{"compound": "PbSn2Te3", "space_group": "Immm", "method": "HSE06", "calculated minimum direct band gap [eV]": 0.465}
{"compound": "SrGe3Te4", "space_group": "Pm", "method": "evGW0@r2SCAN", "calculated minimum direct band gap [eV]": 0.872, "median photon energy of the optical transitions [eV]": 2.741}
{"compound": "YCa₃NP₂", "space_group": "Immm", "system": "uniaxial [001] strain of +1.5%, laterally clamped", "method": "mBJ", "calculated minimum direct band gap [eV]": 1.478}
{"compound": "SiO₂", "space_group": "Cc", "method": "HSE06", "calculated minimum direct band gap [eV]": 7.420, "lab value": "SiO2 (P42/mnm): optical gap 8.75 eV (single crystal, 290 K, optical absorption threshold)"}
{"compound": "C₈H₆S₂", "space_group": "P2₁/c", "system": "under uniaxial strain of -0.75% in the [001] direction", "method": "HSE06+D3", "calculated minimum direct band gap [eV]": 3.588, "hole effective mass m_h* harmonically averaged over directions [m_0]": 5.320, "E_strained − E_unstrained [meV atom⁻¹]": 0.061, "longitudinal stress in uniaxial tension (+) or compression (−) [GPa]": -0.032}
{"compound": "NaKRbSb", "space_group": "P6₃mc", "method": "DSH+SOC", "calculated minimum direct band gap [eV]": 1.123}
{"compound": "LiO₂Br", "space_group": "P4₂/ncm", "system": "biaxially strained by +2.4% in the (001) plane, cell otherwise fixed", "method": "r2SCAN+D3(BJ)", "calculated minimum direct band gap [eV]": 2.061}
{"compound": "Mo₂W₂S₅Te₃", "space_group": "P3m1", "method": "r2SCAN+D3(BJ)", "remark": "doubtful: the gap is so narrow that the bands may be crossed or inverted", "calculated minimum direct band gap [eV]": 0.685}
{"compound": "TeSeO4", "space_group": "Ima2", "system": "-3% biaxial strain in the (100) plane", "method": "r²SCAN", "calculated minimum direct band gap [eV]": 3.309}
{"compound": "ZnAg₂Ba₂O₂Te₂", "space_group": "I4/mmm", "method": "M08-HX", "calculated minimum direct band gap [eV]": 3.907}
{"compound": "AlInB₂N₄", "space_group": "I4̄2m", "method": "HSE06", "calculated minimum direct band gap [eV]": 4.211, "Voigt–Reuss–Hill shear modulus [GPa]": 152.1, "modulus of elasticity (Hill average) [GPa]": 380.1, "elastic tensor component C11 [GPa]": 377.9, "elastic tensor component C12 [GPa]": 181.2, "elastic tensor component C13 [GPa]": 171.6}
{"compound": "Al₂GaIn₃As₆", "space_group": "Cm", "system": "biaxially strained by +2.4% in the (001) plane, cell otherwise fixed", "method": "HSE06", "calculated minimum direct band gap [eV]": 0.875, "median photon energy of the optical transitions [eV]": 4.479, "E_strained − E_unstrained [meV atom⁻¹]": 13.13, "average in-plane normal stress (+ tensile, − compressive) [GPa]": 3.365}
{"compound": "AgC₂N₃", "space_group": "Pnma", "system": "-1.2% biaxial strain parallel to (100)", "method": "HSE12s", "calculated minimum direct band gap [eV]": 5.244}
{"compound": "litharge (PbO)", "system": "+4.5% shear deformation between [100] and [001]", "method": "HSE06", "calculated minimum direct band gap [eV]": 3.256, "hole effective mass m_h* harmonically averaged over directions [m_0]": 2.370, "lab value": "unstrained PbO (P4/nmm): smallest direct gap 2.84 eV (300 K, optical absorption)"}
{"compound": "ZrPbO₃", "space_group": "R3̄c", "method": "HSE12s", "calculated minimum direct band gap [eV]": 3.896}
{"compound": "Bi₂Sr₃", "space_group": "R3̄c", "method": "HSE06", "calculated minimum direct band gap [eV]": 1.010}
{"compound": "Mo₃S₅Se", "space_group": "R3", "system": "in the Sn₃S₅Se lattice", "method": "optB88-vdW", "calculated minimum direct band gap [eV]": 0.450}
{"compound": "Zn₂NF", "space_group": "Fd3̄m", "method": "HSE06", "calculated minimum direct band gap [eV]": 0.748}
{"compound": "Bi₃Ca₈SbO₂", "space_group": "Amm2", "method": "PBEsol", "calculated minimum direct band gap [eV]": 1.054}
{"compound": "Sr₃Al₃Ge₂NbO₁₄", "space_group": "P321", "system": "in the Sr₃Ga₃Ge₂NbO₁₄ lattice", "method": "PBEsol", "calculated minimum direct band gap [eV]": 3.846}
{"compound": "Ga₆InP₄Sb₃", "space_group": "Cm", "system": "uniaxial [010] strain of +1.5%, laterally clamped", "method": "r2SCANh", "calculated minimum direct band gap [eV]": 0.819, "median photon energy of the optical transitions [eV]": 4.287}
{"compound": "AsNS₂Cl₆", "space_group": "Immm", "system": "in the SbNS₂Cl₆ lattice", "method": "evGW0@r2SCAN", "calculated minimum direct band gap [eV]": 4.119}
{"compound": "SnInCsF₆", "space_group": "P312", "method": "PBEsol0", "calculated minimum direct band gap [eV]": 5.672}
{"compound": "ordered Ga₀.₇₅Al₀.₂₅Sb", "space_group": "Amm2", "method": "revTPSS", "calculated minimum direct band gap [eV]": 0.304}
{"compound": "LiLu2NbO6", "space_group": "P21/c", "method": "TASK", "calculated minimum direct band gap [eV]": 4.563}
{"compound": "ScGe₃O₆H₃", "space_group": "R3m", "system": "at 1.5 GPa", "method": "PBE0", "calculated minimum direct band gap [eV]": 3.983}
{"compound": "ZnMg₃CsPAs₂", "space_group": "Pmm2", "method": "HSE06", "calculated minimum direct band gap [eV]": 1.805, "hole effective mass m_h* harmonically averaged over directions [m_0]": 0.456}
{"compound": "Au₂RbCsSSe", "space_group": "Amm2", "method": "r²SCAN", "calculated minimum direct band gap [eV]": 1.690}
{"compound": "GeN", "space_group": "Pnnm", "method": "GW (G0W0@r2SCAN)", "remark": "doubtful: the result may owe much to the strain of another method's geometry", "calculated minimum direct band gap [eV]": 2.403}
{"compound": "Sn₂Fe₂Ag₄Se₇S", "space_group": "Pm", "system": "at 4 GPa", "method": "HSE06", "calculated minimum direct band gap [eV]": 1.273, "maximum atom-resolved spin moment [μB]": 3.463}
{"compound": "Ba2BiTaO6", "space_group": "R-3", "system": "+1.2% shear strain between [1-100] and [0001]", "method": "HSE06", "calculated minimum direct band gap [eV]": 3.620, "E_strained − E_unstrained [meV atom⁻¹]": 0.015, "shear stress [GPa]": 0.308, "lab value": "Ba2BiTaO6 (R-3): band gap 3.2 eV (film, 40 nm, optical absorption)"}
{"compound": "ThNa₂Sb₂", "space_group": "P3̄m1", "method": "r2SCAN+SOC", "calculated minimum direct band gap [eV]": 1.381}